Q: What does r2SCAN meta-GGA give for a (10-10)-oriented surface of hexagonal ThRh$_{2}$ in P6$_{3}$/mmc, no. 194 (t$_{film}$ = 12.1 Å)?
A: The workfunction is 3.3 eV.

When TaS2 (P63/mmc) is measured, the work function is 5.6 eV.
Task: estimate the DFT (PBE) result for a sheet of 2H-TaS2 in P63/mmc (1 layer).
Answer: workfunction 6.0 eV

Task: estimate the WC result for a film, in (101) orientation, of Hg (mercury) (~12 Å thick, outermost Hg replaced by Zn).
Answer: workfunction 4.4 eV

Q: What does DFT (PBE) give for a (100)-oriented surface of tetragonal RuCuAl$_{4}$ in I422, no. 97 (t$_{film}$ = 8.9 Å)?
A: The workfunction is 4.4 eV.

Task: estimate the DFT (PBE) result for a (010)-oriented surface of orthorhombic Nb$_{2}$AsP in Imm2, no. 44 (t$_{film}$ = 6.9 Å).
Answer: workfunction 4.6 eV

Task: estimate the DFT (PBEsol) result for a (110)-oriented surface of tetragonal TiVN$_{2}$ in P4/mmm, no. 123 (t$_{film}$ = 6.2 Å).
Answer: workfunction 3.4 eV

Task: estimate the r2SCAN meta-GGA result for a (100)-oriented surface of orthorhombic Pt$_{2}$GeSi in Pmn2$_{1}$, no. 31 (t$_{film}$ = 5.4 Å).
Answer: workfunction 4.9 eV

Q: What does optB88-vdW give for a film, in (110) orientation, of CoSi$_{2}$ (cobalt disilicide) (~9 Å thick, outermost Si replaced by Mo)?
A: The workfunction is 5.3 eV.

Task: estimate the DFT (PBE) result for a (10-10)-oriented surface of trigonal AuCdSn$_{2}$ in P-3m1, no. 164 (t$_{film}$ = 15.6 Å).
Answer: workfunction 4.1 eV

Task: estimate the DFT (PBEsol) result for a 2D sheet of TiS$_{2}$ (titanium disulfide).
Answer: workfunction 5.8 eV

Task: estimate the PW91 result for a film, in (0001) orientation, of Pb (lead) (~12 Å thick, outermost Pb replaced by Li).
Answer: workfunction 3.2 eV

Q: What does DFT (PBEsol) give for a (100)-oriented surface of orthorhombic PtPdGeSi in Pmn2$_{1}$, no. 31 (t$_{film}$ = 3.6 Å)?
A: The workfunction is 4.8 eV.

Q: What does PW91 give for the (010) surface of PtNiSi2 in Pmn21 (10.8 Å film)?
A: The workfunction is 4.9 eV.

Q: What does DFT (PBE) give for the (110) surface of TiAgAl2 in P4/mmm (4.1 Å film)?
A: The workfunction is 4.0 eV.

Task: estimate the PBE+D3(BJ) result for a 2D sheet of FeOCl-type titanium nitride iodide (1-layer).
Answer: workfunction 5.3 eV

Q: What does r2SCAN meta-GGA give for the (10-10) surface of TiCoSi in P-62m (15.6 Å film)?
A: The workfunction is 4.0 eV.

Task: estimate the DFT-LDA result for a (11-20)-oriented surface of rhombohedral CaSiGe in R3m, no. 160 (t$_{film}$ = 11.7 Å).
Answer: workfunction 3.3 eV

Q: What does DFT (PBE) give for the (100) surface of ZrNiSi2 in Pmn21 (7.7 Å film)?
A: The workfunction is 4.0 eV.

Task: estimate the revPBE result for a film, in (001) orientation, of NiB (nickel monoboride) (with a thickness of about 9 Å).
Answer: workfunction 5.1 eV

Task: estimate the DFT (PBE) result for a (0001)-oriented surface of hexagonal NbCo$_{3}$ in P6$_{3}$/mmc, no. 194 (t$_{film}$ = 8.3 Å).
Answer: workfunction 5.0 eV

Experiment gives In (I4/mmm) a work function of 4.12 eV.
Q: What does DFT (PBEsol) give for the (101) surface of In in I4/mmm (8.1 Å film)?
A: The workfunction is 3.9 eV.

Q: What does DFT (PBE) give for a (010)-oriented surface of monoclinic Pt$_{3}$Se$_{2}$Te$_{4}$ in Cm, no. 8 (t$_{film}$ = 7.9 Å)?
A: The workfunction is 4.8 eV.

Q: What does WC give for I incorporated on the Te sublattice (3-fold site) in a sheet of GeIn$_{2}$Te$_{4}$ (1/16 substitution) (remark: doubtful)?
A: The workfunction is 5.0 eV.

Task: estimate the DFT (PBEsol) result for a (110)-oriented surface of tetragonal Ti$_{2}$GaAl in P4/mmm, no. 123 (t$_{film}$ = 4.0 Å).
Answer: workfunction 4.0 eV

Task: estimate the DFT (PBE) result for a (100)-oriented surface of monoclinic HfTiGeSi$_{3}$ in C2, no. 5 (t$_{film}$ = 6.5 Å).
Answer: workfunction 4.1 eV

Task: estimate the BLYP result for a (100)-oriented surface of orthorhombic Co$_{2}$NiSi$_{6}$ in Immm, no. 71 (t$_{film}$ = 3.8 Å).
Answer: workfunction 4.2 eV

Task: estimate the DFT-LDA result for a (110)-oriented surface of cubic PtNiSi in F-43m, no. 216 (t$_{film}$ = 3.9 Å).
Answer: workfunction 5.3 eV

Q: What does DFT (PBEsol) give for a (100)-oriented surface of FeB-type zirconium monosilicide (t$_{film}$ = 3.5 Å)?
A: The workfunction is 3.1 eV.

Task: estimate the PBE+D3 result for the (110) surface of rock-salt LuSe in Fm-3m (8.0 Å film).
Answer: workfunction 3.2 eV

Q: What does DFT (PBEsol) give for a (10-11)-oriented surface of trigonal PtAs$_{2}$ (platinum diarsenide) in P-3m1, no. 164 (t$_{film}$ = 15.7 Å)?
A: The workfunction is 4.8 eV.

Experiment gives Ge (Fd-3m) a work function of 4.8 eV (single crystal, (111) face, photoelectric).
Task: estimate the WC result for a (111)-oriented surface of simple cubic germanium (t$_{film}$ = 7.7 Å).
Answer: workfunction 4.7 eV

Q: What does DFT (PBE) give for a (110)-oriented surface of tetragonal TiCrN$_{2}$ in P4/mmm, no. 123 (t$_{film}$ = 4.2 Å)?
A: The workfunction is 3.3 eV.